Calculations on Al1 Ga9 In2 N12 (Cm, no. 8) with PBEsol yield a density of 6.110 g/cm³, a mean distance to the nearest neighbour of 1.946 Å, a lattice constant a of 11.92 Å, a lattice constant b of 9.703 Å, a lattice constant c of 5.599 Å and a β of the conventional cell of 118.0 °. With r2SCAN, we obtain for Hf1 Ni2 O6 Ti1 (R3, no. 146) a bulk modulus of 188 GPa. Calculations on rutile-type SiO2(110) surface (15.0 Å thick layer) with r2SCAN (remark: doubtful: it includes the strain energy of another functional's geometry) yield a surface energy of 1.5 J/m2. In experiments on SiO2 (phase not stated), the mean surface energy is 0.307 J/m² (silica). With PBEsol, we obtain for ordered Sn0.25Si0.75C(11-20) surface (P3m1, no. 156) (6.4 Å thick layer) an electron affinity of 4.6 eV. Calculations on Al1 Ga1 In2 Sb4(11-20) surface (P3m1, no. 156) (6.7 Å thick layer) with LDA (remark: doubtful: it includes the strain energy of another functional's geometry) yield a surface energy of 0.5 J/m2. With PBE, we obtain for a neutral I vacancy in TiVI6 (P-31m) (24-atom cell, from the pure elements) (remark: doubtful: it includes the strain energy of another functional's geometry) a formation energy of 1.7 eV. Calculations on Al1 Nb1 O8 Ta1 Y1 (P2, no. 3) with MACE-MPA-0 (machine-learned potential) yield a formation energy of -3.1 eV/atom. With PET-OMAD-S (machine-learned potential), we obtain for Ga1 N1 a volume of 11 Å³/atom. In the lab, it shows a volume of 11.52 Å³/atom (diffraction). Calculations on O4 Ta1 W1(100) surface (Cmmm, no. 65) (10.5 Å thick layer) with LDA (remark: doubtful: it includes the strain energy of another functional's geometry) yield a surface energy of 1.8 J/m2. With PBE, we obtain for the neutral point defect v_Zn (next to 1 S and 3 Se) in Cd3 S4 Se2 Zn3 (P3m1, no. 156) (calculated in a cell of 36 atoms) (remark: doubtful: the moment doesn't fit the electron count, so bands are partly filled on this k-mesh) a net spin moment of the cell of 1.111 μB and a largest spin moment on one atom of 0.167 μB. Calculations on L12 TaCo3(111) surface (8.3 Å thick layer) with r2SCAN yield a calculated band gap of 0.0 eV. Calculations on the point defect Hf_Y in As1 Cu1 P1 Y1 (P4/nmm, no. 129) (site fraction 1/8) with LDA yield a density of states within about 0.4 eV of the Fermi level of 0.182 states/eV per atom.